First-principles data

Task: estimate the PBEsol+D3 result for orthorhombic Hg₃Cd₂Te₅ (100) [Imm2] (6.9 Å film) (remark: doubtful: it includes the strain energy of another functional's geometry).
Answer: surface formation energy 0.4 J m-2

Task: estimate the r2SCAN result for a neutral N interstitial in cubic TaTiSr₂O₆ [Fm3̄m] (30-atom cell).
Answer: largest host-atom relaxation distance 0.325 Å

Q: What does PBEsol give for monoclinic CoI₂O₆ (100) [P2₁] (10.8 Å film)?
A: The calculated energy gap is 0.3 eV.
Experiment gives bulk CoI2O6 (P21) a band gap of 3.7 eV (powder, optical absorption edge).

Task: estimate the PBEsol result for monoclinic Pd₁₂RhCo₂ [C2/m] (remark: doubtful: it relaxed to a cell whose proportions differ from the given one's by over 8%).
Answer: mean atomic volume 14 Å3/atom

Q: What does PBEsol give for a neutral Sc vacancy in cubic PbPd₂Sc [Fm3̄m] (32-atom cell)?
A: The density of states within about 0.4 eV of the Fermi energy is 0.514 states/eV per atom.

Task: estimate the PBEsol result for monoclinic Al₃Ga₂Mg₂ (001) [C2/m] (13.3 Å film).
Answer: density of states within about 0.2 eV of the Fermi energy 0.468 states/eV per atom

Q: What does PBEsol give for antiperovskite InLa₃N [Pm3̄m]?
A: The density of states within about 0.4 eV of the Fermi energy is 0.564 states/eV per atom.

Task: estimate the PBEsol result for a Ga dopant on an Al site (15-fold site) in triclinic Al₂Fe₃Si₃ [P1̄] (1 in 8).
Answer: calculated widest gap in the density of states around EF 0.207 eV and calculated E_gap (HOMO-LUMO) 0.207 eV
In the lab, undoped Al2Fe3Si3 (P-1) shows a band gap of 0.18 eV (polycrystal, Arrhenius plot of resistivity).

Q: What does r2SCAN give for trigonal NbZrCGe [P3̄m1]?
A: The unit-cell edge length a is 3.298 Å, the lattice constant c is 13.10 Å, the mass density is 7.233 g/cm³, the avg. NN distance rNN is 2.384 Å and the minimum atomic pair distance r_min is 2.219 Å.

Q: What does WC give for monoclinic TiZn₂Cu₄GeS₈ [Pm] (remark: doubtful)?
A: The effective mass of electrons is 1.72 m0.

Task: estimate the HISS result for the (001) surface of NaAlSe2 [C2/m] (16.9 Å film).
Answer: calculated lowest direct bandgap 4.094 eV

Task: estimate the PET-MAD-S 1.6 (machine-learned potential) result for a neutral Mo antisite on the Ta site in orthorhombic Mo₃W₄Ta [Pmmm] (32-atom cell, from the pure elements).
Answer: formation energy E_f 0.2 eV

Q: What does HSE06 give for N substituting for O (next to 2 Ca and 2 Sn) in Ca3Sn2O7 [Cmc21] (1 in 14)?
A: The calculated widest gap in the density of states around EF is 2.671 eV, the calculated E_gap (HOMO-LUMO) is 2.671 eV, the total spin magnetic moment of the cell is 1 μ_B and the highest spin moment of any atom is 0.584 μ_B.

Task: estimate the PBEsol result for cubic Ra₃BaTe₄ [Pm3̄m].
Answer: total (electronic + ionic) dielectric constant 13

Task: estimate the HSE06 result for FeNi4Zn3 [P4/mmm] (remark: doubtful: it relaxed to a cell whose proportions differ from the given one's by over 8%).
Answer: bulk modulus B0 143 GPa

Q: What does r2SCAN give for tetragonal Ga₃NP₂ (100) [I4̄m2] (3.6 Å film)?
A: The avg. NN distance rNN is 2.082 Å, the vertical distance between the film's topmost and bottommost nuclei is 3.612 Å and the minimum atomic pair distance r_min is 1.849 Å.

Task: estimate the MACE-MPA-0 (machine-learned potential) result for an O dopant on a N site in rhombohedral AlGa₃N₃P [R3m] (1 in 12).
Answer: energy of substitution -2.7 eV

Task: estimate the PBEsol result for orthorhombic W₆V₅Ti [Immm].
Answer: density of states within about 0.4 eV of the Fermi energy 0.963 states/eV per atom, Voigt–Reuss–Hill shear modulus 62.27 GPa, Hill-averaged Young's modulus 172.6 GPa, Poisson's ratio (Voigt–Reuss–Hill average) 0.386, polycrystalline P-wave velocity 4.969 km/s and polycrystalline shear wave velocity 2.145 km/s

Q: What does PET-OMat-S (machine-learned potential) give for Nb2Co3Ag [Ama2]?
A: The Voigt–Reuss–Hill shear modulus is 63.27 GPa, the Hill-averaged Young's modulus is 169.2 GPa, the Poisson's ratio (Voigt–Reuss–Hill average) is 0.337, the polycrystalline P-wave velocity is 5.302 km/s, the polycrystalline shear wave velocity is 2.627 km/s and the Debye characteristic temperature from elastic data is 362.5 K.

Task: estimate the rVV10 result for neutral interstitial Se in triclinic GaIn₇Se₄S₄ [P1] (32-atom cell).
Answer: largest host-atom relaxation distance 1.555 Å

Task: estimate the HSE06 result for CsMg4As3 [P4/mmm].
Answer: calculated widest gap in the density of states around EF 1.826 eV and calculated E_gap (HOMO-LUMO) 1.826 eV

Task: estimate the rVV10 result for a 2D sheet of trigonal boron monoselenide [P3̄m1] (2 layers).
Answer: calculated lowest direct bandgap 2.905 eV

Q: What does r²SCAN+D3(BJ)-ATM give for rhombohedral KClF₂ [R3̄m]?
A: The effective mass of electrons is 1.35 m0.

Task: estimate the LAK result for a vanadium dopant on a W site in orthorhombic WMg₃N₄ [Pmn2₁] (1 in 4).
Answer: total spin magnetic moment of the cell 1 μ_B and highest spin moment of any atom 0.228 μ_B

Task: estimate the DD-r²SCANH result for a neutral As vacancy (site 1 of 2) in orthorhombic Al₅As₄Sb [Imm2] (30-atom cell).
Answer: calculated widest gap in the density of states around EF 0.356 eV and calculated E_gap (HOMO-LUMO) 0.000 eV

Q: What does HISS give for MoSi2-type AlAu₂ (100) (8.3 Å film)?
A: The density of states within about 0.2 eV of the Fermi energy is 0.251 states/eV per atom.

Q: What does MACE-MPA-0 (machine-learned potential) give for a neutral O vacancy (site 2 of 4) in monoclinic Ga₄BaO₇ [C2/c] (24-atom cell, from the pure elements)?
A: The formation energy E_f is 4.5 eV.

Task: estimate the r²SCAN+rVV10 result for K substituting for La (site 1 of 2) in cubic La2O3 [Ia-3] (1 in 16).
Answer: total spin magnetic moment of the cell 2 μ_B and highest spin moment of any atom 0.153 μ_B

Q: What does PBEsol give for trigonal Al₂In₂AsSb₃ (112̄0) [P3m1] (6.6 Å film)?
A: The ionization potential (IP) is 5.0 eV.

Task: estimate the PBEsol result for tetragonal Ga₂AsBi (110) [I4̄2d] (19.1 Å film).
Answer: surface formation energy 0.5 J m-2

Task: estimate the MS0 result for a neutral Fe vacancy (site 2 of 3) in tetragonal IrFe₇ [I4/mmm] (32-atom cell).
Answer: density of states within about 0.4 eV of the Fermi energy 0.788 states/eV per atom, spin polarisation of the electronic states near the Fermi level -5.90 %, total spin magnetic moment of the cell 73.25 μ_B and highest spin moment of any atom 2.839 μ_B

Q: What does vdW-DF3-opt1 give for orthorhombic bismuth trifluoride (100) (6.5 Å film) (remark: doubtful: it includes the strain energy of another functional's geometry)?
A: The surface formation energy is 0.7 J m-2.